With HSE, we obtain for GaSnSbO6 (P42nm) a calculated smallest direct gap of 3.03 eV. With HSE, we obtain for trigonal CdI (P-3m1, #164) a calculated smallest direct gap of 2.55 eV. Calculations on orthorhombic Cs2ZnTe2 (Ibam, #72) with HSE yield a calculated smallest direct gap of 2.98 eV and a calculated Eg^SOC of 2.70 eV. With r²SCAN, we obtain for orthorhombic LiIrO4 (Cmmm, #65) a calculated smallest direct gap of 0.56 eV. Calculations on cubic barium manganite (Pm-3m, #221) with HSE yield a calculated smallest direct gap of 1.65 eV, a calculated density of 6.81 g cm⁻³ and a formation energy with respect to competing phases of 174 meV/atom. Experimentally, BaMnO3 (β, hexagonal, P63/mmc) has a density of 6.07 g/cm³ (pycnometry). With r2SCAN0, we obtain for rhombohedral yttrium molybdate (R-3c, #167) a calculated smallest direct gap of 6.79 eV, a calculated density of 3.00 g cm⁻³ and a formation energy with respect to competing phases of -16 meV/atom. Measurements on Y2Mo3O12 (tetragonal, P-421m) find a density of 4.79 g/cm³. Calculations on tetragonal Mg2InVN4 (I-42m, #121) with HSE yield a calculated smallest direct gap of 3.35 eV and a calculated Eg^SOC of 2.56 eV. Calculations on tetragonal lanthanum copper oxytelluride (P4/nmm, #129) with HSE yield a calculated smallest direct gap of 2.21 eV. Experimentally, it has a band gap of 2.31 eV (298 K, bulk sample). With HSE, we obtain for Li4Ca3Si2N6 (C2/m) a calculated smallest direct gap of 4.03 eV. Calculations on monoclinic Sn2WO5 (P2_1/c, #14) with HSE yield a calculated smallest direct gap of 2.90 eV and a calculated Eg^SOC of 2.84 eV. Calculations on AuVO3 (Imma) with HSE yield a calculated smallest direct gap of 1.57 eV. Calculations on monoclinic GdWO4Cl (C2/m, #12) with HSE yield a calculated smallest direct gap of 4.98 eV. With HSE06+D3, we obtain for GeSi2C3 (Cmc21) a calculated smallest direct gap of 3.21 eV, a calculated Eg^SOC of 3.20 eV, a calculated density of 4.33 g cm⁻³ and a formation energy with respect to competing phases of 108 meV/atom. With HSE, we obtain for trigonal Mg6O5(O2) (P-3m1, #164) a calculated smallest direct gap of 5.33 eV. Calculations on rhombohedral cadmium aluminate (R3m, #160) with r²SCAN yield a calculated smallest direct gap of 3.26 eV. With HSE, we obtain for monoclinic AlHf2TaO8 (P2, #3) a calculated smallest direct gap of 5.42 eV and a calculated Eg^SOC of 5.13 eV. With r2SCAN+U, we obtain for hexagonal yttrium manganite (P6_3cm, #185) a calculated smallest direct gap of 1.30 eV. Experimentally, it has an optical gap of 1.35 eV (powder, absorption edge). With HSE, we obtain for triclinic Rb16B8O21 (P1, #1) a calculated smallest direct gap of 4.79 eV, a calculated Eg^SOC of 4.79 eV, a calculated density of 3.72 g cm⁻³ and a formation energy with respect to competing phases of 25 meV/atom. Calculations on monoclinic potassium zirconate (C2/m, #12) with HSE yield a calculated smallest direct gap of 5.80 eV and a calculated Eg^SOC of 5.67 eV. With HSE, we obtain for monoclinic Sr2Ag3AsO6 (C2/m, #12) a calculated smallest direct gap of 2.46 eV and a calculated density of 5.75 g cm⁻³. With HSE, we obtain for trigonal KLi5Nb6O12 (P-3m1, #164) a calculated smallest direct gap of 2.38 eV. Calculations on cubic Y3NbO7 (I2_13, #199) with HSE yield a calculated smallest direct gap of 4.81 eV and a calculated Eg^SOC of 4.77 eV. With HSE, we obtain for monoclinic TlSr2Cl5 (P2_1/c, #14) a calculated smallest direct gap of 5.29 eV and a calculated Eg^SOC of 4.95 eV. With HSE, we obtain for hexagonal Ge2TeS (P6_3mc, #186) a calculated smallest direct gap of 1.36 eV and a calculated Eg^SOC of 0.72 eV.